Calculated properties

* In4NPAs2 in P-42m, at 2 GPa: PBEsol lattice parameter a 5.698 Å, c 5.717 Å, crystal density 5.852 g/cm3, average nearest-neighbour interatomic distance 2.352 Å
* rock-salt ScSb in Fm-3m, #225, +2% uniaxial strain along [001]: revPBE atomic volume 26.3 A^3/atom [measured: unstrained ScSb (Fm-3m): volume 24.87 Å³/atom (diffraction)]